Computed values

HfZr in R-3m, (10-10) surface, 3.6 Å film | PBEsol | electron work function 3.9 eV
Mg2AsH in P4/mmm, neutral H interstitial, 32-atom cell | PBE (remark: doubtful) | density of electronic states g(E) within roughly 0.4 eV on either side of the Fermi level 0.135 states/eV per atom
BiSbI6 in P312, no. 149, 2D sheet, 1 ML | HSE06@PBE | EA 3.7 eV
3C-SiC in F-43m, (110) surface, 9.2 Å film, hydrogen-capped | PBEsol | theoretical E_gap 1.9 eV; vs lab value: bulk SiC (F-43m): band gap = 2.3 eV
Na6BiSbO8 in P2 | HSE06 (remark: doubtful: it includes the strain energy of another functional's geometry) | excess enthalpy over a mechanical mixture of P2/c Na3BiO4 and P2/c Na3SbO4 1.186 meV/atom
ZrSnN2Cl2 in C2/m, no. 12 | PBE+D3(BJ) | lattice constant a 18.91 Å | b-axis lattice constant 3.503 Å | unit cell dimension c 6.338 Å | density 4.907 g/cm^3 | mean distance to the closest neighbouring atom 2.311 Å | β (conventional cell) 95.22 deg
C15 CaAl2 | revTPSS | density of electronic states g(E) within roughly 0.4 eV on either side of the Fermi level 0.520 states/eV per atom
lonsdaleite Ge, (11-20)-oriented surface, 6.0 Å slab, dangling bonds saturated with H | PBE | EA 3.1 eV